Simulation summary

Compound & Symmetry & Functional & Result & lab value \\
\hline
ordered HgS₀.₈Te₀.₂ & I4̄m2 & PET-OMat-S (machine-learned potential) & G_H 12.50 GPa; modulus of elasticity (Hill average) 34.33 GPa; elastic tensor component C11 70.85 GPa; elastic tensor component C12 24.44 GPa; elastic tensor component C13 40.03 GPa; elastic tensor component C33 54.92 GPa & - \\
Ga₃PAs₂ & Imm2 & PET-MAD-S 1.6 (machine-learned potential) & G_H 42.86 GPa; modulus of elasticity (Hill average) 106.0 GPa; Poisson's ratio ν_H in the Hill approximation 0.236; theoretical Vickers hardness (H_v, empirical model) 6.472 GPa; isotropic aggregate V_P 5.021 km/s; aggregate shear-wave velocity V_S 2.951 km/s & - \\
intermetallic YPdCd & F4̄3m & PET-MAD-S 1.6 (machine-learned potential) & G_H 10.41 GPa; modulus of elasticity (Hill average) 29.69 GPa; elastic tensor component C11 98.05 GPa; elastic tensor component C12 50.38 GPa; elastic tensor component C44 5.53 GPa; Poisson's ratio ν_H in the Hill approximation 0.425 & - \\
yttrium scandium aluminum nitride YScAlN₃ & Pm & MACE-MPA-0 (machine-learned potential) & G_H 86.80 GPa; modulus of elasticity (Hill average) 219.8 GPa; Poisson's ratio ν_H in the Hill approximation 0.266; isotropic aggregate V_P 7.571 km/s; aggregate shear-wave velocity V_S 4.275 km/s; θ_D from the mean sound velocity 621.5 K & - \\
Al & Fm-3m & SevenNet-l3i5 (machine-learned potential) & G_H 17.54 GPa; modulus of elasticity (Hill average) 48.86 GPa; elastic tensor component C11 103.6 GPa; elastic tensor component C12 62.06 GPa; elastic tensor component C44 15.66 GPa; Poisson's ratio ν_H in the Hill approximation 0.393 & shear modulus 24.5 GPa, Young's modulus 70 GPa (fcc), C11 107 GPa (face-centred cubic, literature experiment), C12 62 GPa (fcc), C44 28.5 GPa (cubic, single crystal, 298 K), Poisson's ratio 0.35 (fcc) \\
ordered CdS₀.₂Se₀.₄Te₀.₄ & R3m & SevenNet-l3i5 (machine-learned potential) & G_H 13.06 GPa; modulus of elasticity (Hill average) 35.30 GPa; elastic tensor component C11 60.04 GPa; elastic tensor component C12 30.93 GPa; elastic tensor component C13 26.59 GPa; elastic tensor component C33 67.14 GPa & - \\
intermetallic Co₂PtNi & Pmmm & SevenNet-0 (machine-learned potential) & G_H 77.86 GPa; modulus of elasticity (Hill average) 211.4 GPa; Poisson's ratio ν_H in the Hill approximation 0.357; isotropic aggregate V_P 5.256 km/s; aggregate shear-wave velocity V_S 2.475 km/s; θ_D from the mean sound velocity 360.9 K & - \\
BaSrMo2O6 & P4/mmm & PET-OMat-S (machine-learned potential) & G_H 51.60 GPa; modulus of elasticity (Hill average) 138.9 GPa; elastic tensor component C11 202.5 GPa; elastic tensor component C12 128.6 GPa; elastic tensor component C13 122.6 GPa; elastic tensor component C33 204.5 GPa & - \\
Zn3CdSnSiO8 & R3m & MACE-MPA-0 (machine-learned potential) & G_H 24.81 GPa; modulus of elasticity (Hill average) 70.55 GPa; elastic tensor component C11 204.5 GPa; elastic tensor component C12 137.6 GPa; elastic tensor component C13 117.9 GPa; elastic tensor component C33 204.3 GPa & - \\
ordered Ge₀.₁₂₅Si₀.₈₇₅C & R3m & PET-OMat-S (machine-learned potential) & G_H 177.0 GPa; modulus of elasticity (Hill average) 411.4 GPa; elastic tensor component C11 458.3 GPa; elastic tensor component C12 98.54 GPa; elastic tensor component C13 50.40 GPa; elastic tensor component C33 511.4 GPa & - \\
wurtzite boron phosphide & - & DFT-r2SCAN & G_H 175.9 GPa; modulus of elasticity (Hill average) 392.7 GPa; elastic tensor component C11 430.5 GPa; elastic tensor component C12 57.07 GPa; elastic tensor component C13 19.60 GPa & BP (F-43m): shear modulus 136 GPa, Young's modulus 324 GPa \\
RuFe3Si4 & R3 & PET-OMat-S (machine-learned potential) & G_H 117.3 GPa; modulus of elasticity (Hill average) 296.3 GPa; elastic tensor component C11 365.2 GPa; elastic tensor component C12 128.2 GPa; elastic tensor component C13 122.4 GPa; elastic tensor component C33 402.8 GPa & - \\